Calculated properties

## FeRh2O6 (P-31m, trigonal)
r²SCAN+U results
cell volume per atom: 10.4 Å^3/atom

## Ag3IBr6 (P21)
r²SCAN+rVV10 results
cell volume per atom: 30.6 Å^3/atom

## CsNiPu2Se4 (Cmcm)
r²SCAN+rVV10 results
cell volume per atom: 27.8 Å^3/atom

## Zr4CSb2N (P-3m1, trigonal)
DFT (r2SCAN) results
cell volume per atom: 17.8 Å^3/atom

## Y2In2Al (P4/mbm, tetragonal)
DFT (r2SCAN) results
cell volume per atom: 25.3 Å^3/atom

## fcc erbium dihydride
DFT (r2SCAN) results
cell volume per atom: 11.1 Å^3/atom
lab value: volume = 11.20 Å³/atom (diffraction)

## ordered Sc3Ga0.5Al0.5 (P4/mmm, tetragonal)
DFT (r2SCAN) results
cell volume per atom: 21.5 Å^3/atom

## CrO(PO4) (P-1, triclinic)
r²SCAN+U results
cell volume per atom: 11.8 Å^3/atom